Mg6AgIn in P4/mmm was studied in MACE-MPA-0 (machine-learned potential), where its cell volume per atom equals 21.5 Å³/atom.

NbSe4W in Cm was studied in r2SCAN+D3(BJ), where its cell volume per atom equals 21.1 Å³/atom.

C5Nb3W3 in Cm was studied in optB88-vdW, where its cell volume per atom equals 11.8 Å³/atom.

Within PET-OMat-S+D3(BJ) (machine-learned potential), Ga3S2Se in C2/m is found to have a cell volume per atom of 22.6 Å³/atom.

Within r2SCAN+D3(BJ), wurtzite MgTe in P63mc is found to have a cell volume per atom of 33.1 Å³/atom. Experimentally, it has a volume of 33.00 Å³/atom (diffraction).

Bi2V3 in R-3m was studied in r2SCAN meta-GGA, where its cell volume per atom equals 19.1 Å³/atom.

BiGeSbTe4 in P21/m was studied in rev-vdW-DF2, where its cell volume per atom equals 31.8 Å³/atom.

Co9Nb2Ti in Cmmm was studied in DFT (PBE), where its cell volume per atom equals 11.9 Å³/atom.

Within DFT-LDA, chalcopyrite AgAlS2 is found to have a cell volume per atom of 20.1 Å³/atom. Experimentally, it has a volume of 20.80 Å³/atom (diffraction).

Within r2SCAN meta-GGA, AgNaSc2Te4 in P4/mmm is found to have a cell volume per atom of 26.7 Å³/atom.

Bi5P3Pt4 in R3 was studied in DFT (PBE), where its cell volume per atom equals 22.2 Å³/atom.

FePbRu2 in Fm-3m was studied in DFT (PBEsol), where its cell volume per atom equals 15.2 Å³/atom.